{"compound": "ZnTe (zinc telluride)", "method": "r2SCAN meta-GGA", "average volume per atom [Å^3/atom]": 28.6, "experimental value": "volume 28.22 Å³/atom (diffraction)"}
{"compound": "BiCl3 (bismuth chloride)", "system": "nanosheet, +2.4% biaxial strain in its plane", "method": "PBEsol+D3", "E_strain [meV/atom]": 0.928, "mean in-plane stress (σxx + σyy)/2 (negative in compression) [N/m]": 0.368}
{"compound": "InAl2As3", "space_group": "P3m1", "method": "GFN1-xTB (tight binding)", "average volume per atom [Å^3/atom]": 23.1}
{"compound": "Ti2CrSi6", "space_group": "C222", "method": "r2SCAN meta-GGA", "N(E) within ~0.2 eV of EF [states/eV per atom]": 0.328}